First-principles data

Q: What does r2SCAN+rVV10 give for Ba2As2Se5 (P21)?
A: The volume is 29 Å³ per atom.
Experiment gives it a volume of 29.21 Å³/atom (293 K, diffraction).